wurtzite-derived magnesium germanium nitride | HSE06 | band gap by HSE06 4.09 eV [experiment: MgGeN2 (Pna21): band gap = 4.28 eV (film, optical transmittance)]
LaMg3P3 [Pnma] | the study of doping limits (r²SCAN+rVV10, against HSE06's band edges) | p-type doping limit above the valence-band top 0.06 eV | n-type doping limit below the conduction-band bottom -0.72 eV